EAM (force field) gives Ti2TaAl (P4/mmm) (remark: doubtful: it relaxed to a cell whose proportions differ from the given one's by over 8%) a compression modulus of 97 GPa.
MACE-MPA-0 (machine-learned potential) gives HfTi3Se8 (C2/m) a compression modulus of 44 GPa.
GGA-PBEsol predicts that HfV6P4 (P-6m2) has a compression modulus of 210 GPa.
HSE gives InGa2AlSb4 (P-42m) (remark: doubtful: the result may have an error that comes from the set-up or the analysis) a compression modulus of 53 GPa.
r²SCAN predicts that Rb2PdO2 (Immm) has a compression modulus of 60 GPa.
PET-OMAD-S (machine-learned potential) gives NbPtGa (P-62m) a compression modulus of 190 GPa.
r²SCAN gives Sc4RuAg3 (P4/mmm) a compression modulus of 99 GPa.
r²SCAN gives V4Cu (Fmmm) (pressure: 12 GPa) a compression modulus of 234 GPa.
r²SCAN gives Ga3Al3As2Sb4 (P3m1) a compression modulus of 58 GPa.
rev-vdW-DF2 gives Mo3WTe8 (Imm2) a compression modulus of 39 GPa.
SevenNet-0 (machine-learned potential) predicts that Ba3SnS4 (Pmm2) has a compression modulus of 36 GPa.
EAM (force field) gives Ta4Pd (Fmmm) (remark: doubtful: it relaxed to a cell whose proportions differ from the given one's by over 8%) a compression modulus of 179 GPa.
PET-MAD-S 1.6 (machine-learned potential) gives RaSr4O5 (C2/m) a compression modulus of 82 GPa.
PBEsol+D3 predicts that Sr2Au2PAs (P-6m2) has a compression modulus of 64 GPa.
MACE-MPA-0 (machine-learned potential) predicts that Hf6VSb2 (P-62m) has a compression modulus of 103 GPa.
PET-MAD-S 1.6+D3(BJ) (machine-learned potential) gives Cs2Ag2ZrSe4 (C2) a compression modulus of 23 GPa.
GGA-PBEsol gives Mn5Pt (Cmmm) a compression modulus of 184 GPa.
GGA-PBEsol predicts that LaCu2Ga2 (P4/nmm) has a compression modulus of 96 GPa.
DFT-LDA predicts that K2Te5 (C2/m) has a compression modulus of 26 GPa.
GGA-PBEsol gives AuCu8 (I4/mmm) a compression modulus of 170 GPa.
MACE-MPA-0 (machine-learned potential) gives MgCdZn2O4 (P3m1) a compression modulus of 110 GPa.
SevenNet-0 (machine-learned potential) gives Ir5NiCu4 (P3m1) a compression modulus of 225 GPa.
DFT-LDA predicts that IrSi2 (Fm-3m) has a compression modulus of 193 GPa.
SevenNet-l3i5 (machine-learned potential) predicts that CdPb3SSe3 (Immm) (Imm2-ordered, unlike-pair fraction 42%) has a compression modulus of 35 GPa.
r²SCAN gives CsAgO (I4/mmm) (with the lattice vectors of CsAuO) a compression modulus of 25 GPa.
GGA-PBEsol gives U3Si (I4/mmm) (started as Fmmm) a compression modulus of 162 GPa. In the lab, U3Si (I4/mcm) shows a bulk modulus of 101.8 GPa.
r²SCAN predicts that double perovskite Ba2CoWO6 has a compression modulus of 145 GPa.
AM05 predicts that Mg2ZnBN3 (P6_3/mmc) has a compression modulus of 118 GPa.
r²SCAN gives Ni3Fe (P63/mmc) a compression modulus of 214 GPa.
HSE predicts that Sc2PdCu (Fm-3m) has a compression modulus of 103 GPa.
GGA-PBEsol gives CoIrSi4 (P4/mmm) a compression modulus of 186 GPa.
r²SCAN gives Y2RePt3Si4 (P-4m2) a compression modulus of 175 GPa.